Ge₂Sb₂S₅ (Cm)
functional: DFT (LDA)
V/N: 22 Å³/atom

monoclinic InSe (C2/m), sheet, 2 layers
functional: PBE0@PBE
calculated band gap: 2.8 eV
measured: InSe (rhombohedral gamma, R3m): band gap 1.34 eV (few layers, 12 nm, photoluminescence)

ordered Sr₀.₂₅Ca₀.₂₅Ba₀.₅ZrO₃ (I4/mmm)
functional: revPBE
remark: doubtful: it includes the strain energy of another functional's geometry
ΔE_mix vs. P4/mmm SrBaZr₂O₆ and P4/mmm CaBaZr₂O₆: 0.367 meV per atom

KFeCl₄ (P2₁/c), neutral chlorine-site vacancy (site 2 of 4), 24-atom supercell, elemental reference states
functional: DFT-r2SCAN
defect formation enthalpy ΔH_f: 1.7 eV

karelianite (V₂O₃), (0001) facet, 4.7 Å thick film
functional: DFT-PBEsol
net magnetic moment μ: 0.8 Bohr magnetons per atom

ordered Si₀.₁₂₅Ge₀.₈₇₅ (R3)
functional: SevenNet-l3i5 (machine-learned potential)
E_f: 0.1 eV per atom

Na₂LiSn (P6₃/mmc)
functional: DFT (LDA)
frequency of the lowest Γ-point optical mode (negative values denote imaginary frequencies): 48.67 cm^-1

hexagonal LiO, fluorine on the oxygen site, site fraction 1/16
functional: DFT-r2SCAN
net magnetic moment of the simulation cell (spin only): 1 Bohr magnetons
maximum atom-resolved spin moment: 0.662 Bohr magnetons

Tl2AlInSe4 (I-42m), (100) surface, 8.0 Å film
functional: rev-vdW-DF2
conduction band minimum below the vacuum level: 5.0 eV

TiWO₅ (Pmn2₁), (100) facet, 3.8 Å thick film
functional: DFT-PBE
conduction band minimum below the vacuum level: 4.3 eV

ordered TaAs₀.₅P₀.₅ (Imm2), (100) facet, 8.4 Å thick film
functional: DFT-PBEsol
density of states N(E) averaged over approximately E_F ± 0.2 eV: 0.554 states/eV per atom

Ir₃Pt (Pmmn), (010) facet, 7.7 Å thick film
functional: DFT-PBE
density of states N(E) averaged over approximately E_F ± 0.2 eV: 1.364 states/eV per atom

bcc Fe (Im-3m)
functional: DFT-r2SCAN
density of states N(E) averaged over approximately E_F ± 0.4 eV: 0.711 states/eV per atom
spin polarization near the Fermi level: -54.71 %
maximum atom-resolved spin moment: 2.747 Bohr magnetons
measured: ordered moment 2.175 μB (α, for Fe, 300 K, spin moment)

L12 HfIr₃
functional: DFT-PBEsol
density of states N(E) averaged over approximately E_F ± 0.2 eV: 0.674 states/eV per atom
average v_F: 5.089 10⁵ m/s

ordered Cs₀.₅K₁.₅PdCl₄ (Fmmm)
functional: PET-OMAD-S (machine-learned potential)
K_0: 13 GPa

PdNiSi2 (Pmn21), (100) surface, 8.5 Å film
functional: DFT-PBE
surface formation energy: 1.5 J m-2

ordered ZnS₀.₅Se₀.₅ (R3m), (11-20) facet, 7.8 Å thick film
functional: DFT-PBE
calculated band gap: 2.2 eV

ordered In₀.₅Ga₀.₅S (P-6m2), tin on the gallium site, site fraction 1/8
functional: DFT (LDA)
remark: doubtful: it includes the strain energy of another functional's geometry
energy of substitution: 1.5 eV

ordered ZnS₀.₈Se₀.₂ (Cm), (010) facet, 5.7 Å thick film
functional: DFT-PBE
remark: doubtful: it includes the strain energy of another functional's geometry
surface formation energy: 0.5 J m-2

Ta2MoC3 (C2/m)
functional: PET-MAD-S 1.6 (machine-learned potential)
V/N: 11 Å³/atom

FeCo₂Pt (Pmmm), (110) facet, 4.2 Å thick film
functional: DFT-PBEsol
surface formation energy: 2.1 J m-2

ScIn₄GaN₆ (C2/m), neutral nitrogen-site vacancy (next to 1 Ga, 3 In and 2 Sc), 24-atom supercell, elemental reference states
functional: DFT-PBEsol
defect formation enthalpy ΔH_f: 2.1 eV

ordered In₀.₅Ga₀.₅Sb (P3m1), (11-20) facet, 8.9 Å thick film
functional: DFT-PBEsol
E_vac − E_VBM: 4.8 eV

ordered Si₀.₅Ge₂.₅N₄ (Pm), neutral nitrogen-site vacancy (site 3 of 8), periodic cell with 28 atoms
functional: DFT (LDA)
remark: doubtful
net magnetic moment of the simulation cell (spin only): 0.168 Bohr magnetons
maximum atom-resolved spin moment: 0.052 Bohr magnetons